{"compound": "SSe2TeTi2", "space_group": "P3m1", "method": "LDA", "electronic DOS in a window of about ±0.2 eV centered on the Fermi energy [states/eV per atom]": 0.394}
{"compound": "AlGaInSb3", "space_group": "Cc", "method": "r2SCAN", "length of lattice vector a [Å]": 7.694, "b-axis length [Å]": 13.34, "c-axis length [Å]": 7.693, "density [g/cm3]": 5.147, "average nearest-neighbor distance [Å]": 2.687, "lattice parameter β (conventional cell) [°]": 109.5}
{"compound": "Cr4TaTi", "space_group": "F-43m", "method": "LDA", "ΔHf [eV atom⁻¹]": -0.13}
{"compound": "Mg2Si", "space_group": "Fm-3m", "system": "under 3 GPa", "method": "PBEsol", "cell volume per atom [Å³/atom]": 20.1, "experiment": "Mg2Si (Fm-3m) at ambient pressure: volume 21.22 Å³/atom (diffraction)"}
{"compound": "CSi", "space_group": "I212121", "system": "under 5 GPa", "method": "r2SCAN", "length of lattice vector a [Å]": 4.334, "b-axis length [Å]": 4.437, "c-axis length [Å]": 8.907, "density [g/cm3]": 3.110, "average nearest-neighbor distance [Å]": 1.785, "shortest bond length from C to its first coordination sphere [Å]": 1.616, "experiment": "CSi (4H, P63mc) at ambient pressure: density 3.22 g/cm³ (298 K, from lattice parameters)"}
{"compound": "AuC2SiTa4", "space_group": "P-6m2", "method": "HISS", "calculated bandgap [eV]": 0.00}
{"compound": "AlAsBi4In4", "space_group": "R3m", "system": "cell parameters taken from In4AlAsSb4", "method": "r2SCAN", "average nearest-neighbor distance [Å]": 2.726, "mean distance d_avg of the 4 nearest atoms from the Bi site [Å]": 2.797}
{"compound": "PtS6Se2Sn3", "space_group": "P3m1", "system": "ε_[11-20] = -2.4%, uniaxial", "method": "HSE06+D3(BJ)", "calculated bandgap [eV]": 0.96}
{"compound": "OsTi3", "space_group": "Immm", "method": "MACE-MPA-0 (machine-learned potential)", "ΔHf [eV atom⁻¹]": -0.42}
{"compound": "Ag2AlGeSr", "space_group": "Imm2", "method": "r²SCAN+SOC", "remark": "doubtful: it includes the strain energy of another functional's geometry", "ΔHf [eV atom⁻¹]": -0.34}
{"compound": "Ga2NbSb2Zr", "space_group": "P4mm", "method": "PET-OMat-S (machine-learned potential)", "arithmetic mean of the Voigt and Reuss shear moduli [GPa]": 45.94, "E_Hill [GPa]": 118.5, "elastic constant C11 [GPa]": 126.7, "elastic constant C12 [GPa]": 81.07, "elastic constant C13 [GPa]": 76.82, "elastic constant C33 [GPa]": 124.8}
{"compound": "BiIn3Te4", "space_group": "I4/mmm", "method": "PET-OMat-S (machine-learned potential)", "lowest zone-center optical phonon frequency (negative if imaginary) [cm-1]": 11.07}